{"formula": "RuNi", "sg": "P4/mmm", "case": "+1.5% shear strain between [001] and [100]", "xc": "GGA-PBEsol", "remark": "without LO-TO splitting", "highest phonon wavenumber at q = 0 (without LO–TO splitting) [cm^-1]": 246}
{"formula": "KLi2BN2", "sg": "I4/mmm", "xc": "LDA", "remark": "without LO-TO splitting", "highest phonon wavenumber at q = 0 (without LO–TO splitting) [cm^-1]": 1715}
{"formula": "Pb4MgSnTe6", "sg": "P-3m1", "xc": "GGA-PBE", "remark": "without LO-TO splitting", "highest phonon wavenumber at q = 0 (without LO–TO splitting) [cm^-1]": 191}
{"formula": "Mo2Se3Te", "sg": "P3m1", "case": "ε_biax = -2% in the (0001) plane", "xc": "PET-OMAD-S+D3(BJ) (machine-learned potential)", "remark": "without LO-TO splitting", "highest phonon wavenumber at q = 0 (without LO–TO splitting) [cm^-1]": 357}
{"formula": "LiCaCu4", "sg": "Cmmm", "xc": "MACE-MPA-0 (machine-learned potential)", "remark": "without LO-TO splitting", "highest phonon wavenumber at q = 0 (without LO–TO splitting) [cm^-1]": 364}
{"formula": "GeHfO4", "sg": "P312", "xc": "GGA-PBEsol", "remark": "without LO-TO splitting", "highest phonon wavenumber at q = 0 (without LO–TO splitting) [cm^-1]": 1035}
{"formula": "aluminium oxide", "sg": "R-3", "experiment": "Al2O3 (corundum, R-3c): highest zone-centre phonon 751 cm⁻¹ (ceramic, Raman backscattering)", "xc": "GGA-PBEsol", "remark": "without LO-TO splitting", "highest phonon wavenumber at q = 0 (without LO–TO splitting) [cm^-1]": 727}
{"formula": "CuSn", "sg": "P6_3/mmc", "case": "in the AuSn lattice", "xc": "GGA-PBEsol", "remark": "without LO-TO splitting", "highest phonon wavenumber at q = 0 (without LO–TO splitting) [cm^-1]": 115}
{"formula": "LiFeP", "sg": "P4/nmm", "case": "uniaxial strain ε = +3% along [001]", "xc": "vdW-DF2", "remark": "without LO-TO splitting", "highest phonon wavenumber at q = 0 (without LO–TO splitting) [cm^-1]": 363}
{"formula": "HfTaC2", "sg": "P4/mmm", "case": "at p = 20 GPa", "xc": "GGA-PBE", "remark": "without LO-TO splitting", "highest phonon wavenumber at q = 0 (without LO–TO splitting) [cm^-1]": 681}
{"formula": "AlBN2", "sg": "P-6m2", "case": "at p = 2 GPa", "xc": "PBE+D3(BJ)", "remark": "without LO-TO splitting", "highest phonon wavenumber at q = 0 (without LO–TO splitting) [cm^-1]": 1244}
{"formula": "rock-salt LaAs", "sg": "Fm-3m", "xc": "r²SCAN", "remark": "without LO-TO splitting", "highest phonon wavenumber at q = 0 (without LO–TO splitting) [cm^-1]": 122}